Compound; Symmetry; Case; Method; Remark; Result; measured
intermetallic Mg2Sr; I41/amd, tetragonal; -; PBEsol+U; -; volume per atom 30.5 A^3/atom; Mg2Sr (P63/mmc): volume = 31.40 Å³/atom (diffraction)
intermetallic Au2Ag; Immm, orthorhombic; -; PBEsol; -; "electronic density of states near the Fermi level (within about 0.2 eV) 0.273 states/eV per atom; avg. Fermi velocity v_F 11.59 10⁵ m/s; Voigt–Reuss–Hill shear modulus 32.15 GPa; Young's modulus (Voigt–Reuss–Hill average) 90.26 GPa; Poisson's ratio (Voigt–Reuss–Hill average) 0.404; longitudinal sound speed in the polycrystalline material 3.473 km s⁻¹"; -
delafossite CuGaO2; R-3m; at 7.5 GPa; PBEsol+U; -; "average ε_∞ 5.212; n_∞ (orientational average) 2.283; birefringence (n_e − n_o) -0.171"; -
Zn3BeSeTe3; Amm2, orthorhombic; -; PBEsol; without LO-TO splitting; maximum zone-center phonon frequency (no LO-TO splitting) 469 cm^-1; -
LuCsTeSe; R3m, rhombohedral; -; HSEsol; -; calculated band gap 2.02 eV; -
barium rhenium hydride Ba2ReH7; Cm, monoclinic; -1.6% (001) biaxial strain; HISS+SOC; -; calculated band gap 2.61 eV; -
Ga4NP2As; Cm, monoclinic; -1.2% (001) biaxial strain; r2SCAN; -; "total energy per atom referenced to zero strain 3.051 meV/atom; mean in-plane stress σ_∥ (positive = tensile) -2.263 GPa"; -
magnesium yttrium nitride MgY3N; Pmmm, orthorhombic; -; r²SCAN+SOC; -; volume per atom 23.7 A^3/atom; -
Sc4CO; P2/m; -; PBEsol; -; ρ(300 K) 40.7 micro-ohm cm; -
rubidium calcium tin oxide Rb2CaSnO4; P2/m, monoclinic; -; MACE-MPA-0+D3(BJ) (machine-learned potential); -; formation energy -2.13 eV/atom; -
ScY3Ga2N6; P3m1; -; r2SCAN; -; lowest optical phonon frequency at Γ (imaginary shown as negative) 54.83 cm^-1; -
BiSc4Sb3Te4; I4mm, tetragonal; -; PET-OMat-S (machine-learned potential); -; "elastic modulus C44 16.48 GPa; Poisson's ratio (Voigt–Reuss–Hill average) 0.270; longitudinal sound speed in the polycrystalline material 3.691 km s⁻¹; aggregate shear-wave velocity V_S 2.071 km s⁻¹; elastic Debye temperature θ_D 227.9 K"; -
ordered In0.2Ga0.2Al0.6As; Imm2, orthorhombic; -; r2SCAN; -; electron band mass 0.12 m_0; -
francium zinc fluoride Fr2ZnF4; I4/mmm, tetragonal; -; PBEsol; -; static ε_r 10.4; -
Be2Al2Si2P5N; P1; -; PET-OMat-S+D3(BJ) (machine-learned potential); -; "Voigt–Reuss–Hill shear modulus 62.56 GPa; Young's modulus (Voigt–Reuss–Hill average) 156.1 GPa; largest normal-mode wavenumber at the simulation cell's Brillouin-zone center 705.5 cm^-1; formation energy referenced to the Cc phases of BeAlSiN3 and BeAlSiP3 130.5 meV/atom; Poisson's ratio (Voigt–Reuss–Hill average) 0.248; longitudinal sound speed in the polycrystalline material 8.419 km s⁻¹"; -
Zr2Se; P63/mmc; -; r2SCAN; -; "electronic density of states near the Fermi level (within about 0.2 eV) 0.520 states/eV per atom; Drude plasma energy ħω_p averaged over directions 1.867 eV; free-carrier plasma energy in the ab plane 1.994 eV; intraband plasma energy for polarisation parallel to the c axis 1.584 eV; ρ × λ (directional average) 36.39 10⁻¹⁶ Ω m²; (ρλ)_ab 33.67 10⁻¹⁶ Ω m²"; -
vanadium monoarsenide; I41md, tetragonal; -; PET-OMAD-S (machine-learned potential); -; lowest optical phonon frequency at Γ (imaginary shown as negative) 163.8 cm^-1; -
intermetallic MgAgAl; Cmcm, orthorhombic; -; r2SCAN; -; formation energy -0.10 eV/atom; -
silver cadmium aluminum telluride AgCd2AlTe4; I-42m, tetragonal; -; PBEsol; doubtful; "average ε_∞ 9.038; n_∞ (orientational average) 3.006"; -
Sr2Pd2Mn2Si3Ge; C2; -; r2SCAN; doubtful; volume per atom 19.0 A^3/atom; -
strontium silver arsenide Sr4AgAs; P2/m, monoclinic; -; HISS; -; calculated band gap 0.00 eV; -
AgCu4Sn; F-43m; -; MACE-MPA-0 (machine-learned potential); -; "Voigt–Reuss–Hill shear modulus 31.46 GPa; Young's modulus (Voigt–Reuss–Hill average) 84.51 GPa; elastic modulus C11 122.0 GPa; elastic modulus C12 73.85 GPa; elastic modulus C44 37.65 GPa; Poisson's ratio (Voigt–Reuss–Hill average) 0.343"; -
titanium platinum nitride Ti3PtN; Pm-3m, cubic; in the Cr3PtN lattice; r2SCAN; -; electronic density of states near the Fermi level (within about 0.2 eV) 0.537 states/eV per atom; -
GaAlAuPt3Mg4; P1, triclinic; -; r2SCAN; -; formation energy -0.78 eV/atom; -